First-principles data

[r²SCAN] Mg3Se2S (P-3m1): net moment = 0.0 μB per atom
[HSE06] NASICON-type sodium dizirconium tris(phosphate), no spin: volume = 14 Å³ per atom [measured: NaZr2(PO4)3 (R-3c): volume = 14.15 Å³/atom (diffraction)]
[r²SCAN] Ti-Nb-Tl compound Ti2NbTl (Cmcm): energy of formation = -0.1 eV per atom
[the Wannier-Mott model (on r²SCAN's masses and permittivity)] Cd3BeS4 (I-42m) (remark: by the Wannier-Mott model): calculated binding energy of the exciton that the optical gap counts = 0.06 eV
[r²SCAN+rVV10] NaCl-type strontium monoxide: density = 5.07 g/cm³, cohesive energy = 5.44 eV/atom [measured: density = 5.02 g/cm³, cohesive energy = 240 kcal/mol]
[r²SCAN] Sc2Ni6Ge (C2/m), (001) surface, no spin: surface energy = 1.8 J/m²
[r²SCAN] Nb-Re compound Nb4Re (R-3m): shear modulus = 69 GPa, Young's modulus = 186 GPa
[HSE06] Na2HfSe3 (sodium hafnium selenide) (C2/m): calculated band gap = 2.4 eV
[r²SCAN] Mg (Fm-3m), (111) surface (remark: on (111)): barrier to splitting gaseous H2 in r2SCAN = 0.895 eV, energy of H2's fragments side by side in r2SCAN = -0.19 eV, transition-state energy for splitting H2 in r2SCAN = 0.90 eV
[r²SCAN+U+rVV10] Mn3Ga2O8 (manganese gallium oxide) (C2/m), (001) face: surface energy = 1.1 J/m²
[r²SCAN+rVV10] Mg3TiO2(BO3)2 (Pmc21): energy of formation = -3.0 eV per atom
[r²SCAN+rVV10] In2SiS3 (P-1), (010) face: semilocal electron affinity = 3.32 eV, semilocal ionisation energy = 4.91 eV
[r²SCAN] Fe8PdGa7Te8O48 (C2): energy of formation = -1.4 eV per atom
[r²SCAN] Fe2RhPt4Cu (P4mm), (102) surface: surface energy = 2.1 J/m²
[rev-vdW-DF2] Sr2N (distrontium nitride) (R-3m): density = 3.63 g/cm³, energy above competing phases = -88 meV/atom, states at Fermi level = 0.34 per eV per atom [measured: density = 3.547 g/cm³ (X-ray)]
[HSE06] MgZrN2 (magnesium zirconium nitride) (R-3m) (remark: or more): least vertical distance from the electrons' band to the next, near its edge, in HSE06 = 3 eV